DFT results

According to PET-OMAD-S (machine-learned potential), Ag2CdLi [Fm-3m] has a lowest q = 0 optical phonon frequency ν_opt (minus sign if imaginary) of 94.32 cm^-1. According to PBE, MoNi [P4/mmm] has an a of 2.634 Å, a c-axis lattice parameter of 3.804 Å, a theoretical density of 9.728 g/cm³ and a ⟨dNN⟩ of 2.634 Å. At the PBEsol level, Ge2HfN8Si3 [Cm] (+0.8% uniaxial strain along [001]) shows an average volume per atom of 9.8 Å³ per atom. At the RPBE level, zinc monoxide [P4_2/mnm] (-1% uniaxial strain along [001]) shows an average volume per atom of 13.4 Å³ per atom. Experimentally, unstrained ZnO (P63mc) has a volume of 11.80 Å³/atom (diffraction). At the PBEsol level, In2N5Sc3 [I4/mmm] shows an a of 3.213 Å, a c-axis lattice parameter of 22.80 Å, a theoretical density of 6.133 g/cm³, a ⟨dNN⟩ of 2.232 Å, a shortest N nearest-neighbour distance of 2.185 Å and a distance from nitrogen to the furthest atom in its first coordination sphere of 2.354 Å. According to SevenNet-l3i5 (machine-learned potential), Li4PbSnZn2 [R-3m] (remark: without LO-TO splitting) has a top zone-centre optical mode of 293 cm^-1. According to rev-vdW-DF2, BN [Fmm2] (-1.2% uniaxial strain along [100]) has an a of 2.482 Å, a b lattice parameter of 6.569 Å, a c-axis lattice parameter of 4.356 Å, a theoretical density of 2.321 g/cm³, a ⟨dNN⟩ of 1.440 Å and a shortest N nearest-neighbour distance of 1.440 Å. As measured, unstrained BN (hexagonal B12) has a density of 2.25 g/cm³ (X-ray density). According to LDA, MgS5Zn4 [R3m] (+1% biaxial strain in the (0001) plane) has an a of 3.824 Å, a c-axis lattice parameter of 46.25 Å, a theoretical density of 3.795 g/cm³, a ⟨dNN⟩ of 2.311 Å, a shortest S nearest-neighbour distance of 2.298 Å and a distance from sulfur to the furthest atom in its first coordination sphere of 2.429 Å. According to PBE, La2O6RuV [P4/mmm] has an average volume per atom of 12.3 Å³ per atom. According to PBE, GeSiSn [Imma] (remark: doubtful) has a density of states within about 0.2 eV of the Fermi energy of 0.063 states/eV per atom. At the GFN1-xTB (tight binding) level, As5Ga4Sb [Cm] shows an average volume per atom of 23.7 Å³ per atom. At the PBE+D3(BJ) level, MoS4Zr [P-6m2] (-0.8% biaxial strain in the (0001) plane) shows an ε⊥ (normal to the (0001) plane) of 0.239 %. According to PET-MAD-S 1.6 (machine-learned potential), copper gallium ditelluride [I4_1/amd] has a bulk modulus B0 of 61 GPa. In experiments on CuGaTe2 (chalcopyrite, I-42d), the bulk modulus is 44 GPa. According to PET-OMat-S+D3(BJ) (machine-learned potential), CdHg4Te5 [I-4m2] (-0.75% biaxial strain in the (100) plane) has a total energy per atom referenced to zero strain of 0.837 meV atom⁻¹ and an average in-plane normal stress (+ tensile, − compressive) of -0.502 GPa. At the PBE level, Mg3Y16Ni4Al [R3m] shows an average volume per atom of 26.2 Å³ per atom. At the rigid-ion Morse (force field) level, MgO2Zn [R3m] (at 6 GPa) shows an average volume per atom of 11.4 Å³ per atom. At the optB88-vdW level, AlB4Ga3N4P4 [P-6m2] (remark: doubtful: the gap is so narrow that the bands may be inverted) shows a hole effective mass (harmonic mean over directions) of 0.241 m₀. At the PBE level, Al8La2Mo [P4/mmm] shows an E_f of -0.21 eV atom⁻¹. According to HSE06, O6SnSr2Ti [P4/mmm] has a calculated smallest valence-to-conduction band gap at the same k-point of 4.611 eV. At the LDA level, MoS4W [P-6m2] (at 4 GPa) shows a calculated smallest valence-to-conduction band gap at the same k-point of 1.639 eV. When Mo0.5W0.5S2 (alloy, P63/mmc) at ambient pressure is measured, the smallest direct gap is 1.86 eV (300 K, A exciton transition energy, exciton binding not added). At the PBE level, rubidium trifluorocadmate [Pm-3m] (-0.75% biaxial strain in the (110) plane) shows a theoretical density of 4.672 g/cm³, a ⟨dNN⟩ of 2.426 Å, a shortest Cd nearest-neighbour distance of 2.234 Å, a distance from cadmium to the furthest atom in its first coordination sphere of 2.251 Å and an ε⊥ (normal to the (110) plane) of 0.733 %. In the lab, unstrained RbCdF3 (perovskite (cubic), Pm-3m) shows a density of 4.971 g/cm³ (298 K, X-ray). At the PBEsol level, Sc2InN3 [C2/m] shows a shortest N nearest-neighbour distance of 2.194 Å and a distance from nitrogen to the furthest atom in its first coordination sphere of 2.340 Å. According to PBE, CdCrF4 [I4/mcm] has an a of 5.485 Å, a c-axis lattice parameter of 10.67 Å, a theoretical density of 4.976 g/cm³, a ⟨dNN⟩ of 2.050 Å, a shortest Cr nearest-neighbour distance of 1.984 Å and a distance from chromium to the furthest atom in its first coordination sphere of 1.984 Å. At the Tersoff (force field) level, GeSi [Cm] (+1.5% shear strain between [010] and [001]) shows a total energy per atom referenced to zero strain of 0.751 meV atom⁻¹ and a shear stress τ of 0.753 GPa.